With HSE06@PBE, we obtain for a two-dimensional (2D) nanosheet of monoclinic ZnPS₃ [C2/m] (2-layer stack) a computed energy band gap of 3.27 eV. As measured, bulk ZnPS3 (C2/m) has a band gap of 3.3 eV (optical absorption).
Calculations on monoclinic SrBaF₂ClI [Pm] with HSE03 yield a computed energy band gap of 5.24 eV.
Calculations on the (110) surface of rock-salt YBi [Fm-3m] (11.0 Å film) with DFT (PBEsol) yield a computed energy band gap of 0.00 eV. When bulk YBi (Fm-3m) is measured, the band gap is 0 eV (metallic, no gap).
Calculations on the (001) surface of cubic SiS₂ [Pa3̄] (8.5 Å slab) with DFT (PBEsol) (remark: doubtful: the cells may differ in a second way, such as a distortion that only some of them made, so their differences needn't come from the stated change) yield a computed energy band gap of 1.31 eV.